1. trigonal Li6Mg7Ge2As4 (P3m1, #156): r²SCAN volume 19.2 Å³/atom
2. CoIrO4 (P-421m): PBE volume 9.9 Å³/atom
3. AlAsO4 (P2/c): r²SCAN volume 8.8 Å³/atom; vs experiment: AlAsO4 (P3121): volume 13.68 Å³/atom (diffraction)
4. cubic Ti2O3Cl2 (I2_13, #199): r²SCAN volume 30.6 Å³/atom